Calculated properties

Calculations on orthorhombic ordered Rb0.5Li0.5Cl (Cmcm, no. 63) with HSE yield a theoretical minimum direct band gap of 6.55 eV and a theoretical E_g (with SOC) of 6.53 eV.
In experiments on AgGaTe2 (I-42d), the band gap is 1.32 eV and the density is 6.05 g/cm³ (chalcopyrite, X-ray). With HSEsol, we obtain for chalcopyrite AgGaTe2 a theoretical minimum direct band gap of 1.21 eV, a density of 6.05 g cm⁻³ and a signed distance to the hull of all other phases (positive above) of -54 meV/atom.
Calculations on tetragonal Ag2MgSiSe4 (I-42m, no. 121) with r2SCAN+rVV10 yield a theoretical minimum direct band gap of 1.26 eV.
Measurements on Li2ZnGeS4 (β, monoclinic, Pc) find a band gap of 3.49 eV. Calculations on tetragonal Li2ZnGeS4 (I-42m, no. 121) with HSE yield a theoretical minimum direct band gap of 3.37 eV.
With HSE, we obtain for triclinic BaSrSi4O4N4 (P1, no. 1) a theoretical minimum direct band gap of 5.75 eV, a density of 4.04 g cm⁻³ and a signed distance to the hull of all other phases (positive above) of -4 meV/atom.
Calculations on tetragonal Ca3Al2O6 (calcium aluminum oxide) (I4/mmm, no. 139) with HSE yield a theoretical minimum direct band gap of 4.40 eV.
Calculations on LiFeF3 (Cmc21) with HSE yield a theoretical minimum direct band gap of 4.24 eV.
Calculations on ZnWO4 (P2/c) with HSE yield a theoretical minimum direct band gap of 4.44 eV.
With HSE, we obtain for orthorhombic CaPbTi2O6 (calcium lead titanium oxide) (Amm2, no. 38) a theoretical minimum direct band gap of 3.71 eV.
With HSE, we obtain for monoclinic SrCa4(PO4)3F (P21/m, no. 11) a theoretical minimum direct band gap of 7.35 eV.
With HSE, we obtain for Ra8Sb4O17 (Cm) a theoretical minimum direct band gap of 3.37 eV.
Calculations on monoclinic Sr2NdRuO6 (strontium neodymium ruthenium oxide) (Pc, no. 7) with HSE (remark: 4f levels left out) yield a theoretical minimum direct band gap of 2.98 eV.
With HSE, we obtain for rhombohedral Al2CS (R-3m, no. 166) a theoretical minimum direct band gap of 2.96 eV.
Calculations on AlSbO4 (I-4) with HSE yield a theoretical minimum direct band gap of 5.18 eV.
With r2SCAN+U+rVV10, we obtain for triclinic Fe3H9S2O15 (P1, no. 1) a theoretical minimum direct band gap of 2.73 eV.
Calculations on BaCa2Si3O9 (P-1) with HSE yield a theoretical minimum direct band gap of 6.58 eV.
With HSE, we obtain for monoclinic BaInF5 (barium indium fluoride) (C2/c, no. 15) a theoretical minimum direct band gap of 6.84 eV.
With HSE, we obtain for orthorhombic Ba2ZnSe3 (barium zinc selenide) (Pnma, no. 62) a theoretical minimum direct band gap of 2.65 eV and a theoretical E_g (with SOC) of 2.51 eV.
With HSE, we obtain for orthorhombic Na4Ba3P4 (sodium barium phosphide) (Immm, no. 71) a theoretical minimum direct band gap of 1.07 eV.
With HSE, we obtain for Fe4Ti2O9 (Cc) a theoretical minimum direct band gap of 1.14 eV.
Calculations on orthorhombic NaTe (sodium telluride) (Pbcn, no. 60) with HSE yield a theoretical minimum direct band gap of 1.21 eV, a density of 4.12 g cm⁻³ and a signed distance to the hull of all other phases (positive above) of 6 meV/atom.
Calculations on rhombohedral BaCaNI (R-3m, no. 166) with HSE yield a theoretical minimum direct band gap of 2.57 eV and a theoretical E_g (with SOC) of 2.56 eV.
With HSE, we obtain for monoclinic NbTe4Br (C2/c, no. 15) a theoretical minimum direct band gap of 0.84 eV.
With HSE, we obtain for LiH2PO4 (Pna21) a theoretical minimum direct band gap of 7.55 eV.